DFT-r2SCAN gives cubic titanium iridium platinum germanide Ti4IrPt3Ge4 (space group #215) a formation enthalpy of -0.92 eV/atom.
DFT-r2SCAN predicts that LiAlC (space group P63mc) has a shear elastic modulus of 118 GPa and a tensile modulus of 270 GPa.
DFT-r2SCAN predicts that tetragonal intermetallic ZrGa4 (space group #123) (spin-paired calculation) has a formation enthalpy of -0.38 eV/atom.
DFT-r2SCAN predicts that monoclinic aluminum oxide Al3O4 (space group #5) has a calculated density of 3.81 g/cm^3 and a cohesive energy per atom of 6.20 eV/atom.
r2SCANh predicts that cubic barium palladium selenide BaPdSe (space group #198) has a formation enthalpy of -1.38 eV/atom.
DFT-r2SCAN gives rhombohedral intermetallic Mg2Ni3Pt(11-26) (space group #166) a surface formation energy of 1.82 J/m2.
rev-vdW-DF2 gives monoclinic zirconium tin selenide ZrSnSe3 (space group #11) a computed direct band gap of 0.11 eV. In the lab, ZrSnSe3 (orthorhombic needle-like phase, Pnma) shows a band gap of 1.07 eV (powder, diffuse reflectance).
DFT-r2SCAN predicts that trigonal zinc tantalum oxide Zn4Ta2O9 (space group #165) has a hole self-trapping energy of 0.24 eV and a depth of the in-gap state of the self-trapped hole of 0.96 eV.
DFT-r2SCAN predicts that a dilute Cu solute in ZrGe2 (space group Cmcm) has a solution energy of Cu of 0.05 eV, a dissolution energy of copper at saturation of 0.24 eV, a ΔV_rel(Cu) of -5.9 Å3 and a change in heat of solution ΔH_sol on going from the elemental reference to saturation of 0.19 eV.
r2SCANh gives cubic thorium nickel antimonide Th3Ni3Sb4 (space group #220) a volume per atom of 22.1 Å^3/atom.
RPBE gives tetragonal ordered Sn0.75Ge0.25(001) (space group #122) a hydrogen adsorption energy calculated with the RPBE functional of -0.05 eV, a nitrogen adsorption energy calculated with the RPBE functional of 1.20 eV and a RPBE adsorption energy of H relative to that of N of -1.26 eV.
DFT-r2SCAN gives orthorhombic Fe2LuSiC (space group #63) a highest magnetic moment on any atom of 1.73 μB, a net magnetization of 0.00 T, an abs(P(EF)) of 0.00 % and an energy change from FM to the most stable non-FM ordering of -99 meV per magnetic atom.
DFT-r2SCAN predicts that orthorhombic scandium hafnium niobium germanide ScHf2NbGe8 (space group #44) has a calculated density of 8.47 g/cm^3, a ΔE vs. competing phases of 43 meV per atom, a cohesive energy per atom of 4.96 eV/atom and a DOS(EF) of 0.27 per eV per atom.
DFT-HSE06 gives cubic Ge3Te2O12 (space group #198) a formation enthalpy of -1.22 eV/atom.
DFT-HSE06 gives rhombohedral thallium scandium telluride TlScTe2 (space group #166) a computed VBM–CBM gap of 0.53 eV.
r2SCAN+rVV10 predicts that the (001) surface of Pd7PtIn2Al2 (space group Pmm2) has a surface formation energy of 1.60 J/m2.
DFT-r2SCAN gives tetragonal Sc5SiS4 (space group #87) a total magnetic moment per atom of 0.00 Bohr magnetons per atom.
DD-RSH-CAM, as a correction to r2SCAN gives monoclinic Al2SrBaGe2N6(101) (space group #4) an electron affinity χ calculated with DD-RSH-CAM of -0.33 eV and an E_vac − E_VBM (DD-RSH-CAM, lowest-energy surface) of 4.41 eV.
r2SCAN with spin-orbit coupling predicts that CsLi4AlAs2S (space group Ibam) has an energy gap from the r2SCAN meta-GGA with spin-orbit interaction of 1.85 eV.
DFT-r2SCAN predicts that Bi2ZnS4 (space group Fd-3m) has a bulk modulus K of 67 GPa.
DFT-r2SCAN predicts that hexagonal intermetallic ScPdSn (space group #190) has a bulk modulus K of 114 GPa.
r2SCAN+rVV10 gives SbSCl (space group R3m) a bulk modulus K of 26 GPa.
DFT-r2SCAN predicts that monoclinic rubidium strontium niobium oxide RbSr3Nb8O16 (space group #11) has a total magnetic moment per atom of 0.00 Bohr magnetons per atom.
DFT-HSE06 gives monoclinic Sc2O2Te (space group #11) a computed direct band gap of 2.51 eV.
DFT-r2SCAN predicts that trigonal cobalt palladium oxide Co2PdO4 (space group #164) (remark: the magnetic order is undecided) has a highest magnetic moment on any atom of 0.28 μB, a net magnetization of 0.00 T, an abs(P(EF)) of 0.00 % and an energy change from FM to the most stable non-FM ordering of -4 meV per magnetic atom.
DFT-r2SCAN predicts that cubic intermetallic Mn3Ni8Ga5 (space group #221) has a formation enthalpy of -0.37 eV/atom.
HSEsol predicts that triclinic zinc zirconium titanium nitride Zn2ZrTiN4 (space group #1) has a formation enthalpy of -1.05 eV/atom.
r2SCAN+rVV10 predicts that orthorhombic aluminum tin selenide Al2SnSe4 (space group #66) has a total magnetic moment per atom of 0.00 Bohr magnetons per atom.
DFT-HSE06 predicts that tetragonal magnesium beryllium carbide MgBeC (space group #129) has a computed direct band gap of 2.61 eV.
DFT-r2SCAN gives tetragonal cesium scandium nitride CsSc16N16 (space group #111) a total magnetic moment per atom of 0.00 Bohr magnetons per atom.
DFT-r2SCAN gives monoclinic Zr30KGe8N10Te4 (space group #10) a volume per atom of 19.2 Å^3/atom.
DFT-r2SCAN predicts that tetragonal intermetallic Pt2MnAl (space group #139) has a highest magnetic moment on any atom of 3.97 μB, a net magnetization of 0.88 T, an abs(P(EF)) of 15 % and an energy change from FM to the most stable non-FM ordering of 53 meV per magnetic atom.